Crystal & Symmetry & Case & Functional & Remark & Result & measured \\
\hline
MnFe2Pd & Pmmm & on the lattice of MnFe2Ni & DFT (PBE) & doubtful & density of electronic states g(E) within roughly 0.2 eV on either side of the Fermi level 0.963 states/eV per atom; mean Fermi speed 3.076 10⁵ m/s; spin polarisation near the Fermi level -4.66 %; largest atomic spin magnetic moment 1.982 μB & - \\
cubic ordered Hf$_{0.75}$Ti$_{0.25}$N & Pm$\bar{3}$m & (001) in-plane biaxial strain of +1.5% & optB88-vdW & - & density of electronic states g(E) within roughly 0.2 eV on either side of the Fermi level 0.404 states/eV per atom & - \\
rhombohedral intermetallic AgNiCu$_2$ & R$\bar{3}$m & - & DFT (PBE) & - & density of electronic states g(E) within roughly 0.2 eV on either side of the Fermi level 0.547 states/eV per atom; mean Fermi speed 5.333 10⁵ m/s & - \\
triclinic nickel tantalate & P$\bar{1}$ & - & r2SCAN meta-GGA & - & largest atomic spin magnetic moment 1.629 μB & NiTa2O6 (P42/mnm): ordered moment = 1.93 μB (for Ni, at 2 K, by neutron diffraction, on a powder) \\